Simulation summary

Q: What does r2SCAN meta-GGA give for Al3Pt (space group Cmcm, #63)?
A: The volume is 16.8 Å³ per atom.

Task: estimate the r2SCAN+D4 result for bismuth orthoborate (space group R3m, #160).
Answer: volume 12.1 Å³ per atom
When BiBO3 (P21/c) is measured, the volume is 13.07 Å³/atom (diffraction).

Task: estimate the HSEsol result for K4La7Cl25 (space group Pm).
Answer: volume 26.8 Å³ per atom

Task: estimate the r2SCAN meta-GGA result for Fe2LaP2 (space group I4/mmm, #139).
Answer: volume 16.9 Å³ per atom

Q: What does GGA-PBE give for TiSnO3 (space group R-3)?
A: The volume is 18.1 Å³ per atom.

Q: What does r2SCAN+rVV10 give for YCs3Br6 (space group P4_2/m, #84)?
A: The volume is 37.8 Å³ per atom.

Q: What does r2SCAN meta-GGA give for Tc2LaRbO6 (space group P4/mmm, #123)?
A: The volume is 12.6 Å³ per atom.

Task: estimate the r2SCAN+U result for NiK2O3 (space group Cmcm, #63).
Answer: volume 16.2 Å³ per atom

Q: What does r2SCAN+U give for FeLiF6 (space group R-3, #148)?
A: The volume is 11.3 Å³ per atom.

Q: What does r2SCAN meta-GGA give for NaCs2AsO4 (space group P2_1/m, #11)?
A: The volume is 19.3 Å³ per atom.
In the lab, it shows a volume of 19.27 Å³/atom (diffraction).

Q: What does r2SCAN meta-GGA give for beryllium phosphide (space group I4_1/acd, #142)?
A: The volume is 13.2 Å³ per atom.

Q: What does r2SCAN meta-GGA give for Cr4Cu3LaO12 (space group Im-3, #204)?
A: The volume is 9.7 Å³ per atom.

Task: estimate the r2SCAN+U result for TiFe3Li3O8 (space group R-3m, #166).
Answer: volume 9.9 Å³ per atom

Task: estimate the GGA-PBE result for Ce3Sb (space group Pm-3m, #221).
Answer: volume 27.1 Å³ per atom

Task: estimate the r2SCAN+rVV10 result for Au2PbBaSe4 (space group I222, #23).
Answer: volume 29.2 Å³ per atom

Task: estimate the r2SCAN meta-GGA result for LiYZn2Si2 (space group P-3m1).
Answer: volume 16.9 Å³ per atom